PET-OMat-S (machine-learned potential) run on ZnIn₄N₄S (space group R3m, no. 160) finished: V/N = 17 Å³ per atom
MACE-MPA-0 (machine-learned potential) run on Pt₆InGe (space group I4̄2m, no. 121) finished: V/N = 16 Å³ per atom
r2SCAN+SOC run on BeAgAuSiS₄ (space group I4̄, no. 82) finished: V/N = 19 Å³ per atom
PBEsol run on YNbO4 (space group P2/c) finished: V/N = 12 Å³ per atom; vs observed: YNbO4 (C2/c): volume 12.22 Å³/atom (diffraction)